Formula  Space group  System  Method  Remark  Volume [Å³ per atom]  expt.
InGaBAlP4  Pm  -1.2% uniaxial strain along [001]  LDA  -  19  -
tetragonal Li<sub>2</sub>NaKTe<sub>2</sub>  P4mm  -  GGA-PBEsol  -  27  -
ScIn2AlN4  Cmmm  -  LDA  -  11  -
rhombohedral ZrHf<sub>2</sub>C<sub>2</sub>  R-3m  -  optB88-vdW  -  15  -
trigonal Sn<sub>3</sub>Ti<sub>2</sub>S<sub>7</sub>Se<sub>3</sub>  P3m1  -0.75% [11-20] uniaxial strain  r2SCAN+D3(BJ)  doubtful  22  -
cubic GaSbO<sub>4</sub>  F-43m  -  HSE  -  25  -
trigonal Mg<sub>6</sub>CaSr<sub>2</sub>N<sub>6</sub>  P-31m  -  PET-OMAD-S (machine-learned potential)  -  14  -
orthorhombic RhTe<sub>5</sub>  Cmmm  at 1.5 GPa  rVV10  -  29  -
trigonal LaMg<sub>2</sub>As<sub>2</sub>  P-3m1  -  PET-OMAD-S (machine-learned potential)  -  24  -
Y2Pt3PdGa2  P3m1  -  GGA-PBEsol  -  18  -
Ruddlesden-Popper ZrBa<sub>2</sub>O<sub>4</sub>  -  at 9 GPa  PET-MAD-S 1.6 (machine-learned potential)  -  16  ZrBa2O4 (I4/mmm) at ambient pressure: volume 17.16 Å³/atom (diffraction)
ZrAgInSn  Pmmm  -  r²SCAN  -  21  -
CsNaWCl6  P312  -  r²SCAN  -  34  -
SrSbH  R3m  -  PET-OMat-S (machine-learned potential)  -  27  -
orthorhombic ZnRhIr<sub>2</sub>  Pmm2  -  r²SCAN  -  14  -
cubic AlAuHf  F-43m  biaxially strained by -0.5% in the (001) plane  GGA-PBEsol  -  20  -
tetragonal ZrOSe  P4/nmm  -  GGA-PBEsol  -  15  -
tetragonal LaBaS<sub>2</sub>F  P4/nmm  -  HISS+SOC  -  26  -
SrTiF6  Fm-3m  -  r²SCAN  -  20  -
rhombohedral Zn<sub>5</sub>Cu  R32  -  r²SCAN  -  13  -
orthorhombic Co<sub>2</sub>YB<sub>2</sub>  Fddd  -  GGA-PBEsol  -  12  Co2YB2 (I4/mmm): volume 11.84 Å³/atom (diffraction)
rhombohedral SnSc<sub>2</sub>As  R-3m  -  r2SCAN+D3(BJ)-ATM  -  22  -
KYS2  P-3m1  -  r²SCAN  -  26  KYS2 (R-3m): volume 25.54 Å³/atom (293 K, diffraction)
trigonal SnGe<sub>5</sub>  P3m1  at 3 GPa  r²SCAN  -  24  -
hexagonal AuLaSb  P6<sub>3</sub>mc  -  N12  doubtful: it relaxed to a cell whose proportions differ from the given one's by over 8%  25  AuLaSb (P63/mmc): volume 26.13 Å³/atom (295 K, diffraction)
rhombohedral SnPb<sub>4</sub>Se<sub>2</sub>Te<sub>3</sub>  R3m  biaxially strained by -1.5% in the (0001) plane  r²SCAN  -  32  -
SrPd  Cmcm  -  HSE  -  28  -
cubic CuIrHf<sub>2</sub>  Fm-3m  -  GGA-PBEsol  -  17  -
rhombohedral AgFeBa<sub>2</sub>  R3m  -  GGA-PBEsol  -  36  -
orthorhombic AuCd<sub>3</sub>Ba<sub>2</sub>Ge<sub>4</sub>  C222  -  r²SCAN  -  24  -
L12-ordered Pt<sub>3</sub>Cr  -  biaxially strained by +0.75% in the (001) plane  HSE  -  15  unstrained Pt3Cr (Pm-3m): volume 14.52 Å³/atom (diffraction)
orthorhombic RhIrMoW  Pmmm  -  GGA-PBEsol  -  14  -